Computed values

1. TiTaSiGe [#47], under biaxial strain of -3% in the (010) plane: DFT-PBE cell volume per atom 15.3 Å3/atom
2. Pb$_{2}$Ga$_{2}$Te$_{5}$ (lead gallium telluride) [#164], under biaxial strain of -1% in the (11-20) plane: rev-vdW-DF2 computed band-gap energy 0.00 eV
3. omega-Ti: TPSS (remark: doubtful: it includes the strain energy of another functional's geometry) energy with respect to the hexagonal close-packed structure -9.37 meV/atom
4. TiVWGe$_{6}$ (titanium vanadium tungsten germanide) [#3], uniaxial [010] strain of -2.4%: DFT-PBE distance from titanium to the furthest atom in its first coordination sphere 2.874 Å, average strain perpendicular to the loading direction 0.528 %
5. SbTaS$_{4}$ [#8]: vdW-DF-cx density of electronic states g(E) within roughly 0.2 eV on either side of the Fermi level 0.228 states/eV per atom
6. In$_{2}$GaAlSbAs$_{3}$ [#25], uniaxial [010] strain of +2%: hybrid DFT (HSE06) computed band-gap energy 0.90 eV
7. Al$_{2}$SiO$_{5}$ [#63]: PBE+D3 cell volume per atom 9.4 Å3/atom [expt.: Al2SiO5 (P-1): volume = 9.19 Å³/atom (diffraction)]
8. WSSe, sheet: PBE0@PBE computed E$_{g}$ (direct) 3.063 eV
9. ordered Ta$_{0.25}$Nb$_{0.75}$S$_{2}$ [#187]: GFN1-xTB (tight binding) (remark: doubtful: it relaxed to a cell whose proportions differ from the given one's by over 8%) computed band-gap energy 0.00 eV
10. ordered PbSi$_{1.5}$Ge$_{2.5}$ [#119]: PET-MAD-S 1.6 (machine-learned potential) B$_{0}$ 61 GPa
11. Fe2Co3Ni3 [Pmmm]: DFT-PBEsol density of electronic states g(E) within roughly 0.2 eV on either side of the Fermi level 0.841 states/eV per atom, spin polarisation near the Fermi level -57.80 %, max. atomic spin moment m$_{s}$ 2.635 μ_B
12. InS (indium sulfide) [#186]: WC (remark: doubtful) density of states at the Fermi level 0.349 states/eV per atom